DFT results

FeCo$_2$Pt [P2/m, No. 10], +1.12% shear strain between [010] and [100] by DFT (LDA) → magnetization M 1.5 μB/atom
KLaMn$_2$O$_6$ [P4/mmm, No. 123], spins alternating (001) planes by DFT-PBE → magnetization M 0.0 μB/atom
EuRu$_2$Ge$_2$ [I4/mmm, No. 139] by SevenNet-0 (machine-learned potential) → mean atomic volume 19 Å³/atom
Ca$_2$PbP$_2$ [P-4m2, No. 115] by rSCAN (remark: doubtful) → average electron effective mass 0.50 m_0
rock salt potassium iodide by PET-MAD-S 1.6+D3(BJ) (machine-learned potential) → mean atomic volume 43 Å³/atom [measured: volume 43.78 Å³/atom (diffraction)]
Sn$_2$CGe [P3m1, No. 156] by SevenNet-0 (machine-learned potential) (remark: doubtful: it relaxed to a cell whose proportions differ from the given one's by over 8%) → G$_{VRH}$ 19.83 GPa, VRH-averaged elastic modulus E 54.32 GPa, C11 91.68 GPa, C12 50.32 GPa, C13 59.34 GPa, C33 110.3 GPa
tantala [Cmmm, No. 65], started as P2/m by DFT-PBE → calculated E$_g$ (direct) 2.838 eV [measured: Ta2O5 (Amm2): band gap 4.0 eV (powder, diffuse reflectance)]
GeBiSbS$_4$, 2D sheet by PET-OMAD-S (machine-learned potential) → E$_f$ -0.3 eV atom⁻¹
hexagonal cadmium telluride [P6$_3$mc, No. 186] by PBE+D4 (remark: without LO-TO splitting) → ω$_{max}$(Γ) 146 cm⁻¹ [measured: CdTe (F-43m): highest zone-centre phonon 141 cm⁻¹ (Raman scattering)]
Y$_2$InGaO$_6$ [P-6m2, No. 187], on the lattice of Sc2InGaO6 by DFT-PBE → calculated E$_g$ (direct) 3.145 eV
vacancy-ordered double perovskite cesium tin(IV) chloride by HSE06@PBE → calculated band-gap energy 4.0 eV [measured: optical gap 4.66 eV (diffuse reflectance)]
Ni$_4$AgCuSn$_2$ [R-3m, No. 166] by DFT (r2SCAN) → calculated band-gap energy 0.0 eV
NbZrTaS6 [P3m1] by DFT-PBE → mean atomic volume 18 Å³/atom
Bi$_2$FeAlO$_6$ [R-3, No. 148] by LDA+U → magnetization M 0.5 μB/atom
GeSi$_3$O$_8$ [C2/m, No. 12], +2% biaxial strain in the (100) plane by DFT-PBEsol → static dielectric constant 12
TaWCN [R3m, No. 160], +3% uniaxial strain along [0001], other dimensions held by DFT-PBE → density of electronic states g(E) within roughly 0.2 eV on either side of the Fermi level 0.301 states/eV per atom, mean Fermi velocity ⟨v$_F$⟩ 6.765 10⁵ m/s
GaAlO$_3$ [Cm, No. 8], +3% uniaxial strain along [100] by DFT-PBE → mean atomic volume 10 Å³/atom
L12 MgAg3 [Pm-3m] by DFT-PBE → C44 44.17 GPa, Poisson's ratio (Voigt–Reuss–Hill average) 0.337, aggregate compressional wave velocity V$_P$ 3.830 km/s, speed of sound (shear waves, polycrystal) 1.900 km/s, θ$_D$ from elastic constants 241.6 K
BaPbHf$_2$O$_6$ [P4/mmm, No. 123], -1.6% biaxial strain in the (001) plane by DFT-PBEsol → lattice strain perpendicular to the (001) planes 0.866 %
Fe$_2$Ni [Fd-3m, No. 227] by MACE-MPA-0 (machine-learned potential) → mean atomic volume 12 Å³/atom
1T-tin(IV) selenide, +3% biaxial strain in the (0001) plane by SevenNet-0+D3(BJ) (machine-learned potential) → strain energy E$_s$ 12.32 meV per atom, mean biaxial stress (tension positive) 2.548 GPa
PbMgS$_2$ [R3m, No. 160] by revPBE → calculated band-gap energy 1.3 eV
HfZrCo$_6$B [P4mm, No. 99] by vdW-DF-cx (remark: doubtful: it includes the strain energy of another functional's geometry) → E$_f$ -0.4 eV atom⁻¹
MoReS4 [P-6m2] by optB88-vdW → density of electronic states g(E) within roughly 0.2 eV on either side of the Fermi level 0.613 states/eV per atom
copper chromium disulfide [R3m, No. 160] by PET-OMat-S (machine-learned potential) (remark: without LO-TO splitting) → ω$_{max}$(Γ) 395 cm⁻¹
Al$_2$Se$_2$ClBr [Pmm2, No. 25] by PBE+D3(BJ) → distance from Al to its farthest first-shell neighbor 2.595 Å
boron nitride [Fmm2, No. 42], +2.4% uniaxial strain along [100] by DFT (LDA) (remark: without LO-TO splitting) → ω$_{max}$(Γ) 1362 cm⁻¹ [measured: unstrained BN (hexagonal, AA' stacking, P63/mmc): highest zone-centre phonon 1366 cm⁻¹ (Raman spectroscopy)]
WSTe, 2D sheet by DFT-PBE (remark: doubtful) → EA 4.4 eV
Ta$_3$Co$_2$NiSi$_3$ [P3m1, No. 156] by DFT-PBE → crystallographic density D$_x$ 9.758 g/cc, mean distance to the closest neighbouring atom 2.399 Å, lattice parameter a 3.954 Å, unit-cell parameter c 10.10 Å, average nearest-neighbor distance at the 10-coordinate Ta site 2.728 Å
Al8P7Sb [Cm] by DFT-PBE → hole effective mass (harmonic mean over directions) 0.329 m_0
PdTiN$_2$ [P6$_3$/mmc, No. 194] by DFT-PBEsol (remark: doubtful) → density of electronic states g(E) within roughly 0.2 eV on either side of the Fermi level 0.439 states/eV per atom
alpha-cristobalite SiO2 [P43212], at 2.5 GPa by DFT-PBEsol → lattice parameter a 4.820 Å, unit-cell parameter c 6.588 Å, crystallographic density D$_x$ 2.607 g/cc, mean distance to the closest neighbouring atom 1.630 Å, shortest center-to-vertex distance in the Si coordination polyhedron 1.630 Å, distance from Si to its farthest first-shell neighbor 1.632 Å [measured: SiO2 (P41212) at ambient pressure: a = 4.982, c = 6.963 Å (338 K, diffraction); SiO2 (low cristobalite, P41212) at ambient pressure: density 2.3 g/cm³ (296 K)]